Simulation summary

compound, space group, system, theory, remark, result, lab value
Fe6CoPt, P4/mmm, -, PBE, -, "near-Fermi-level density of states (DOS, window half-width ≈ 0.2 eV) 0.581 states/eV per atom; degree of spin polarisation around EF -40.80 %; largest on-site spin moment 2.755 Bohr magnetons", -
In4AlGa3P6As2, Pm, -, GFN1-xTB (tight binding), -, V/N 24.3 Å³/atom, -
K5AuSb2, "R-3m, No. 166", -, PBE, -, cell parameter a 6.007 Å; cell parameter along the c axis 29.16 Å; crystal density 3.478 g/cm^3; mean NN distance 3.264 Å, -
Ga2AsSb, "Pmm2, No. 25", "(100)-plane biaxial strain: +2.4%, cell clamped out of plane", PBE, -, mean NN distance 2.593 Å; shortest bond length from As to its first coordination sphere 2.549 Å; longest As bond length in the first coordination shell 2.586 Å, -
rutile SnO2, P42/mnm, started as Pnnm, PBE, -, V/N 12.6 Å³/atom, volume 11.91 Å³/atom (diffraction)
InGa3O6, "Cm, No. 8", -, HSEsol, -, calculated Eg 2.91 eV, (In0.25Ga0.75)2O3 (alloy): band gap 4.55 eV (PLD film)
BN, "P-6m2, No. 187", [1-100]–[0001] shear strain: +1.5%, rev-vdW-DF2, -, calculated minimum direct band gap 4.409 eV, "BN (hexagonal (layered), P63/mmc): smallest direct gap 6.42 eV (film, 300 K, photocurrent excitation spectroscopy)"
LuNi5, "P6/mmm, No. 191", under biaxial strain of -2.4% in the (11-20) plane, WC, -, total magnetic moment per atom 0.22 μB per atom, -
β′-AgZn, Pm-3m, -, PET-OMat-S (machine-learned potential), -, formation enthalpy -0.05 eV atom⁻¹, formation enthalpy -0.068 eV/atom
Ba2ScGaO4F2, I4/mmm, -, mBJ, doubtful, harmonic average of the effective mass of holes over crystal directions 1.299 m_e, -
2H-WSe2, P63/mmc, -3% biaxial strain in the (0001) plane, MACE-MPA-0+D3(BJ) (machine-learned potential), -, energy relative to the unstrained structure 27.22 meV/atom; mean biaxial stress (tension positive) -7.418 GPa, -
SrPbZr2O6, "Pmm2, No. 25", under biaxial strain of +0.8% in the (010) plane, r2SCAN, -, calculated Eg 3.82 eV, -
Pd4GeTi, "P-6m2, No. 187", -, PBEsol, -, formation enthalpy -0.48 eV atom⁻¹, -
ZrTiN2O, "Cc, No. 9", -, LDA, -, harmonic average of the effective mass of holes over crystal directions 1.438 m_e, -
PdCo3, "Cmmm, No. 65", -, LDA, -, ⟨vF⟩ 2.746 10⁵ m/s; degree of spin polarisation around EF -76.49 %; largest on-site spin moment 1.770 Bohr magnetons, -
FeNiB2, "Amm2, No. 38", under biaxial strain of -0.5% in the (001) plane, PBEsol, -, "near-Fermi-level density of states (DOS, window half-width ≈ 0.2 eV) 0.454 states/eV per atom; ⟨vF⟩ 3.026 10⁵ m/s; degree of spin polarisation around EF 5.73 %; largest on-site spin moment 0.931 Bohr magnetons; energy relative to the unstrained structure 0.634 meV/atom; mean biaxial stress (tension positive) -2.604 GPa", -
CaPd2As2, "I4/mmm, No. 139", under biaxial strain of -1.5% in the (001) plane, rSCAN, -, V/N 18.7 Å³/atom, -
Mo4SSe4Te3, P3m1, +1% biaxial strain in the (0001) plane, r2SCAN+rVV10, -, energy relative to the unstrained structure 2.653 meV/atom; mean biaxial stress (tension positive) 1.883 GPa, -
3C-SiC, F-43m, -, TPSS, doubtful: it includes the strain energy of another functional's geometry, ΔE relative to R3m -0.26 meV/atom, -
ZrFe2C, "Fm-3m, No. 225", at the lattice parameters of TiFe2C, PBEsol, doubtful, "near-Fermi-level density of states (DOS, window half-width ≈ 0.2 eV) 0.080 states/eV per atom", -
MoPtNi, "Imm2, No. 44", -2% uniaxial strain parallel to [001], PBEsol, -, "near-Fermi-level density of states (DOS, window half-width ≈ 0.2 eV) 0.672 states/eV per atom; ⟨vF⟩ 4.344 10⁵ m/s; energy relative to the unstrained structure 6.253 meV/atom; tension-positive uniaxial stress -7.382 GPa", -
Cs2CdPbBr6, "P4/mmm, No. 123", under biaxial strain of -1.5% in the (100) plane, PBEsol, -, calculated Eg 0.54 eV, -
CaAl2ZrO6, "I-42m, No. 121", at p = 5 GPa, rigid-ion Morse (force field), -, V/N 9.7 Å³/atom, -
As2Se3, -, "sheet, uniaxial strain εyy = -1.2%, y in-plane and ⊥ shortest lattice vector", MACE-MPA-0+D3(BJ) (machine-learned potential), -, energy relative to the unstrained structure 0.271 meV/atom; 2D uniaxial stress σ (positive in tension) -0.200 N/m, -
hexagonal Na3P, P63/mmc, -, PBEsol, -, crystal density 1.798 g/cm^3; mean NN distance 2.869 Å; cell parameter a 4.928 Å; cell parameter along the c axis 8.777 Å; average P-site bond length (11 nearest neighbors) 3.055 Å, "density 1.74 g/cm³ (Na3As type, 298 K), a = 4.99, c = 8.82 Å (DO18)"
La4N2S3, "Pnnm, No. 58", -, vdW-DF-cx, -, harmonic average of the effective mass of holes over crystal directions 1.148 m_e, -
PdAuSn8, "C222, No. 21", -, PBE, -, crystal density 8.129 g/cm^3; mean NN distance 2.841 Å; cell parameter a 6.591 Å; lattice parameter b 11.72 Å; cell parameter along the c axis 6.630 Å; average Pd-site bond length (8 nearest neighbors) 2.834 Å, -
WMoS2Se2, "P-6m2, No. 187", "+1% [1-100] uniaxial strain, lateral dimensions fixed", GFN1-xTB (tight binding), doubtful: it relaxed to a cell whose proportions differ from the given one's by over 8%, calculated minimum direct band gap 0.470 eV, "WMoS2Se2 (alloy, P63/mmc): optical gap 1.74 eV (nanostructure, UV-Vis absorbance)"
W2MoGe2Si4, C2/m, -, WC, doubtful: it includes the strain energy of another functional's geometry, formation enthalpy -0.32 eV atom⁻¹, -
cubic perovskite BaSnO3, -, starting from the P4mm structure, PBE0, -, calculated minimum direct band gap 3.698 eV, "smallest direct gap 3.57 eV (cubic perovskite, single crystal, 300 K, STEM-EELS)"
TiCrC2, R-3m, -1.6% biaxial strain in the (0001) plane, PBEsol, -, cell parameter a 2.883 Å; cell parameter along the c axis 14.57 Å; crystal density 5.883 g/cm^3; mean NN distance 2.042 Å; shortest bond length from Ti to its first coordination sphere 2.099 Å; longest Ti bond length in the first coordination shell 2.099 Å, -
In2GaAs3, "C2221, No. 20", -, MACE-MPA-0 (machine-learned potential), -, V/N 27.7 Å³/atom, -